| Crystal | Space group | System | Theory | Remark | Result | experimental value |
|---|---|---|---|---|---|---|
| NaAu3Ge | Pa-3 | - | DFT (r2SCAN) | - | net magnetic moment 0.0 μB/atom | - |
| AsSe2S (0 1 1) surface | P1, No. 1 | - | r²SCAN+rVV10 | - | semilocal electron affinity 4.84 eV; semilocal ionisation energy 5.23 eV | - |
| CaAl2Ge2 (20-21) surface | P-3m1, No. 164 | - | DFT (r2SCAN) | - | surface energy 0.8 J/m2 | - |
| ZnO | F-43m, No. 216 | - | the study of doping limits (r²SCAN, against HSE06's band edges) | - | n-type doping limit below the conduction-band bottom -2.07 eV; p-type doping limit above the valence-band top -0.01 eV; lower doping limit -2.07 eV | - |
| Ge8TeSe7 | P-1 | - | hybrid DFT (HSE06) | - | theoretical band gap 1.3 eV | - |
| Ca2SiO4 (0 0 1) surface | Imma, No. 74 | - | r²SCAN+rVV10 | about 0.6 eV less on a face of like energy | semilocal electron affinity 1.85 eV; semilocal ionisation energy 6.26 eV | - |
| CdIn2SnO6 | R3, No. 146 | - | an optimally tuned hybrid with spin-orbit coupling | - | theoretical band gap 3.0 eV | - |
| Rb2CuTaSe4 | Fddd, No. 70 | - | DFT (r2SCAN) | - | volume 32 Å³/atom | volume = 31.01 Å³/atom (diffraction) |
| (NH4)7SbH4(TeBr6)4 | P-43m, No. 215 | - | HSE06+D3 | - | formation energy -0.5 eV/atom | - |
| PbBrF | P4/nmm, No. 129 | - | HSE06+D3 | - | net magnetic moment 0.0 μB/atom | - |
| Mg8Rh4B | Fd-3m, No. 227 | - | DFT (r2SCAN) | - | formation energy -0.4 eV/atom | - |
| YRuSi2 | P21/m, No. 11 | - | DFT-PBEsol | - | bulk modulus 142 GPa | - |
| Cs2TeO4 | Pnma | (010) surface | HSE06, as a correction to r²SCAN+rVV10 | - | ionisation energy by HSE06 7.72 eV; electron affinity by HSE06 2.64 eV | - |
| Co2MnGe | Cmcm, No. 63 | - | DFT (r2SCAN) | - | net magnetic moment 1.3 μB/atom | Co2MnGe (Fm-3m): saturation moment per atom = 1.278 μB (saturation magnetisation) |
| TaNbSe | P4/nmm | - | vdW-DF-cx | - | volume 18 Å³/atom | - |
| HfGeAs | P4/nmm | - | DFT (r2SCAN) | - | net magnetic moment 0.0 μB/atom | - |
| Ba2CuHgO4 (1 0 1) surface | P4/mmm, No. 123 | - | DFT (r2SCAN) | - | surface energy 0.7 J/m2 | - |
| AgNO3 | R3m, No. 160 | - | hybrid DFT (HSE06) | - | least vertical distance from the electrons' band to the next, near its edge, in HSE06, up to 5 eV 2.85 eV | - |
| RuGa3 (1 1 1) surface | P42/mnm, No. 136 | another cut | DFT (r2SCAN) | may be polar | surface energy 1.4 J/m2 | - |
| Ti3Zn2In2 | Cmmm, No. 65 | - | DFT (r2SCAN) | - | elongation of the equilibrium shape 1.18; sphericity of the equilibrium shape 0.92 | - |
| AgCuHgSnSe4 | I-4, No. 82 | Zn in an interstitial position | the study of a defect (r²SCAN, against HSE06's band edges) | - | defect's formation energy in mid-gap, under the growth that favours it 0.84 eV; interstitial's formation energy in mid-gap, from its element -0.41 eV | - |
| HgCd3O4 | Pmn21, No. 31 | - | hybrid DFT (HSE06) | or more | least vertical distance from the electrons' band to the next, near its edge, in HSE06 3 eV | - |
| Cu2ZnSiSe2S2 (3 0 -1) surface | C2, No. 5 | - | DFT (r2SCAN) | - | surface energy 0.5 J/m2 | - |
| Sc2HfN3 | P-3m1, No. 164 | - | r²SCAN+rVV10 | - | elongation of the equilibrium shape 1; flatness of the equilibrium shape 1; share of the equilibrium shape on its main form of face 100 %; mean surface energy of the equilibrium shape 1.78 J/m²; formation energy of a 5 nm particle -2.043 eV per atom; sphericity of the equilibrium shape 0.81 | - |
| CrB-type ScGa (1 1 1) surface | - | - | DFT (r2SCAN) | - | surface energy 1.2 J/m2 | - |
| YScSe2 | R3m | - | r²SCANh | - | volume 22 Å³/atom | - |
| CuZn2AlS4 | I-42m | - | r²SCAN+rVV10 | - | formation energy -1.0 eV/atom | - |
| Ba4Mn3O10 | Cmce, No. 64 | - | hybrid DFT (HSE06) | - | largest atomic moment 2.55 μB; magnetisation 0.00 T; lead of parallel spins over the best other order -26 meV per magnetic atom | ordered moment = 2.23 μB (orthorhombic, zigzag chains of face-sharing trimers, powder, for Mn, neutron diffraction) |
| Zr4NiZn (3 2 1) surface | I422, No. 97 | no spin | DFT (r2SCAN) | - | surface energy 1.8 J/m2 | - |
| C6O10N10F2 (1 0 -2) surface | P21/c, No. 14 | - | r²SCAN+rVV10 | - | ionization energy 8.1 eV | - |
| MnP2O7 | P63/m, No. 176 | - | r²SCAN+U | - | bulk modulus 81 GPa | - |
| MnPt11Ge24 | P2/m, No. 10 | - | DFT (r2SCAN) | - | bulk modulus 124 GPa | - |